When neutral V_Si (6-fold site) in ordered Ge0.5Si2.5N4 (#166) (28-atom cell) is calculated with PBEsol (remark: doubtful: the moment doesn't fit the electron count, so bands are partly filled on this k-mesh), the calculated width of the largest electronic gap close to EF is 1.488 eV and the calculated HOMO-LUMO gap is 0.000 eV.

We ran HSE06@PBE on Se_N (site 3 of 4) in alpha-trisilicon tetranitride (1 in 16) and found that its calculated width of the largest electronic gap close to EF is 2.353 eV, its calculated HOMO-LUMO gap is 1.442 eV, its net spin magnetic moment per cell is 1 μ_B and its maximum local spin moment is 0.187 μ_B. As measured, undoped Si3N4 (P31c) has an optical gap of 5.6 eV (powder, diffuse reflectance edge).

When α-elemental boron is calculated with optB88-vdW, the calculated width of the largest electronic gap close to EF is 1.664 eV and the calculated HOMO-LUMO gap is 1.664 eV. Experimentally, B (phase not stated) has a band gap of 1.55 eV (298 K).

When neutral V_Al (next to 1 Al and 3 Te) in ordered AlTe0.5Se0.5 (#160) (28-atom cell) is calculated with LDA, the calculated width of the largest electronic gap close to EF is 0.817 eV and the calculated HOMO-LUMO gap is 0.000 eV.

We ran WC on SnSi3O8 (Cmmm) and found that its calculated width of the largest electronic gap close to EF is 3.286 eV and its calculated HOMO-LUMO gap is 3.286 eV.

We ran PBE+D3(BJ) on zinc blende gallium monophosphide and found that its calculated width of the largest electronic gap close to EF is 1.595 eV and its calculated HOMO-LUMO gap is 1.595 eV. Experiment gives GaP (F-43m) a band gap of 2.34 eV (zinc blende, 10 K).

We ran r2SCAN0 on Sc2H3P3O9 (P63/m) and found that its calculated width of the largest electronic gap close to EF is 7.869 eV and its calculated HOMO-LUMO gap is 7.869 eV.

When CdZnSeS (#24) is calculated with PBE, the calculated width of the largest electronic gap close to EF is 1.019 eV and the calculated HOMO-LUMO gap is 1.019 eV. Measurements on Cd0.5Zn0.5S0.5Se0.5 (wurtzite, P63mc) find a band gap of 2.45 eV (film, 300 K, optical transmission).

We ran HSE06 on neutral V_O (site 5 of 8) in HfZr2TiO8 (#6) (24-atom cell) and found that its calculated width of the largest electronic gap close to EF is 2.621 eV and its calculated HOMO-LUMO gap is 1.464 eV.

When neutral P_i in ordered AlP0.2As0.8 (#160) (30-atom cell) is calculated with HSEsol (remark: doubtful), the calculated width of the largest electronic gap close to EF is 0.798 eV, the net spin magnetic moment per cell is 0.000 μ_B and the maximum local spin moment is 0.000 μ_B.

When Te_As (site 5 of 6) in Ga5Al2PAs6 (#8) (1 in 18) is calculated with LAK, the calculated width of the largest electronic gap close to EF is 1.495 eV and the calculated HOMO-LUMO gap is 0.000 eV.

We ran r2SCAN on sodium yttrium sulfide (NaYS2) (#166) and found that its calculated width of the largest electronic gap close to EF is 2.709 eV and its calculated HOMO-LUMO gap is 2.709 eV. Measurements on NaYS2 (R-3m) find a band gap of 4.01 eV (doped, band edge in photoluminescence excitation).